WTaN (P4/nmm) / DFT-PBEsol / elastic constant C33: 578.7 GPa / elastic constant C44: 156.9 GPa / VRH Poisson's ratio: 0.268 / polycrystalline longitudinal sound velocity: 5.915 km s⁻¹ / polycrystalline transverse sound velocity: 3.330 km s⁻¹ / Debye characteristic temperature from elastic data: 478.0 K
rutile magnesium difluoride (P4_2/mnm), at 3 GPa / DFT-PBEsol / elastic constant C33: 216.6 GPa / elastic constant C44: 55.26 GPa / VRH Poisson's ratio: 0.302; vs measured: MgF2 (P42/mnm) at ambient pressure: C44 = 55.2 GPa (single crystal, 298 K, ultrasonic pulse), Poisson's ratio = 0.27; MgF2 (tetragonal, P42/mnm) at ambient pressure: C33 = 199 GPa (single crystal, 298 K)
cristobalite-like boron orthophosphate / DFT-PBEsol / elastic constant C33: 160.1 GPa / elastic constant C44: 62.08 GPa / VRH Poisson's ratio: 0.111 / polycrystalline longitudinal sound velocity: 7.041 km s⁻¹ / polycrystalline transverse sound velocity: 4.659 km s⁻¹ / Debye characteristic temperature from elastic data: 689.8 K
tetragonal yttrium(III) phosphate / DFT-PBEsol / elastic constant C33: 364.2 GPa / elastic constant C44: 74.14 GPa / VRH Poisson's ratio: 0.310 / polycrystalline longitudinal sound velocity: 7.351 km s⁻¹ / polycrystalline transverse sound velocity: 3.858 km s⁻¹ / Debye characteristic temperature from elastic data: 563.4 K
ZnGeN2 (R-3m), -1% biaxial strain in the (0001) plane / DFT-PBEsol / elastic constant C33: 444.3 GPa / elastic constant C44: 58.36 GPa / energy relative to the unstrained structure: 3.667 meV atom⁻¹ / average in-plane stress (tensile positive): -5.538 GPa / VRH Poisson's ratio: 0.297 / polycrystalline longitudinal sound velocity: 7.155 km s⁻¹
Re2Nb (P-3m1) / DFT (r2SCAN) / elastic constant C33: 475.6 GPa / elastic constant C44: 149.9 GPa / direction-averaged Drude plasma frequency: 8.333 eV / Drude plasma frequency for light polarized in the basal plane: 8.383 eV / Drude plasma energy ħω_p along the c axis: 8.233 eV / (ρλ)_avg over directions: 5.700 10⁻¹⁶ Ω m²
Ta2GeSi3 (P4mm) / DFT-PBEsol / elastic constant C33: 408.5 GPa / elastic constant C44: 187.3 GPa / direction-averaged Drude plasma frequency: 5.517 eV / Drude plasma frequency for light polarized in the basal plane: 5.880 eV / Drude plasma energy ħω_p along the c axis: 4.706 eV / (ρλ)_avg over directions: 13.21 10⁻¹⁶ Ω m²
MoWGe2Si2 (P4/mmm) / DFT (r2SCAN) / elastic constant C33: 466.9 GPa / elastic constant C44: 190.4 GPa / direction-averaged Drude plasma frequency: 2.435 eV / Drude plasma frequency for light polarized in the basal plane: 2.284 eV / Drude plasma energy ħω_p along the c axis: 2.712 eV / (ρλ)_avg over directions: 55.09 10⁻¹⁶ Ω m²
AlScN2 (R-3m) / DFT-PBEsol / elastic constant C33: 509.6 GPa / elastic constant C44: 143.6 GPa / VRH Poisson's ratio: 0.220 / polycrystalline longitudinal sound velocity: 10.24 km s⁻¹ / polycrystalline transverse sound velocity: 6.136 km s⁻¹ / Debye characteristic temperature from elastic data: 946.4 K
calcium carbodiimide (R-3m), +1.5% biaxial strain in the (0001) plane / DFT-PBEsol / elastic constant C33: 195.4 GPa / elastic constant C44: 7.11 GPa / energy relative to the unstrained structure: 1.949 meV atom⁻¹ / average in-plane stress (tensile positive): 1.587 GPa / VRH Poisson's ratio: 0.370
NbHfCN (I4_1md) / DFT-PBEsol / elastic constant C33: 594.7 GPa / elastic constant C44: 148.8 GPa / VRH Poisson's ratio: 0.231 / polycrystalline longitudinal sound velocity: 7.032 km s⁻¹ / polycrystalline transverse sound velocity: 4.160 km s⁻¹ / Debye characteristic temperature from elastic data: 611.5 K
Nb3Ta2 (R-3m) / DFT (r2SCAN) / elastic constant C33: 257.6 GPa / elastic constant C44: 57.82 GPa / direction-averaged Drude plasma frequency: 6.999 eV / Drude plasma frequency for light polarized in the basal plane: 7.139 eV / Drude plasma energy ħω_p along the c axis: 6.709 eV / (ρλ)_avg over directions: 5.752 10⁻¹⁶ Ω m²
argutite (germanium(IV) oxide), -1.5% biaxial strain in the (001) plane / DFT-PBEsol / elastic constant C33: 527.5 GPa / elastic constant C44: 151.2 GPa / energy relative to the unstrained structure: 5.120 meV atom⁻¹ / average in-plane stress (tensile positive): -5.832 GPa / VRH Poisson's ratio: 0.276 / polycrystalline longitudinal sound velocity: 8.382 km s⁻¹; vs measured: unstrained GeO2 (P42/mnm): C44 = 161.5 GPa (single crystal, ultrasonics); unstrained GeO2 (rutile structure, P42/mnm): C33 = 599.4 GPa (298 K); unstrained GeO2 (rutile, P42/mnm): longitudinal speed of sound = 8.56 km/s (293 K, Hill average of single-crystal elastic constants, ultrasonic pulse); unstrained GeO2 (tetragonal, P42/mnm): Poisson's ratio = 0.26
GaBP2 (P3m1) / DFT-PBEsol / elastic constant C33: 310.9 GPa / elastic constant C44: 66.25 GPa / VRH Poisson's ratio: 0.207 / empirically estimated Vickers hardness: 12.33 GPa / polycrystalline longitudinal sound velocity: 7.620 km s⁻¹ / polycrystalline transverse sound velocity: 4.633 km s⁻¹
Al2CaSe4 (I-4) / DFT-PBEsol / elastic constant C33: 26.16 GPa / elastic constant C44: 16.75 GPa / VRH Poisson's ratio: 0.271 / polycrystalline longitudinal sound velocity: 3.597 km s⁻¹ / polycrystalline transverse sound velocity: 2.015 km s⁻¹ / Debye characteristic temperature from elastic data: 227.5 K
NiAl (R-3m) / DFT-PBEsol / elastic constant C33: 296.2 GPa / elastic constant C44: 63.44 GPa / VRH Poisson's ratio: 0.324 / polycrystalline longitudinal sound velocity: 6.119 km s⁻¹ / polycrystalline transverse sound velocity: 3.124 km s⁻¹ / Debye characteristic temperature from elastic data: 447.6 K; vs measured: NiAl (Pm-3m): Poisson's ratio = 0.307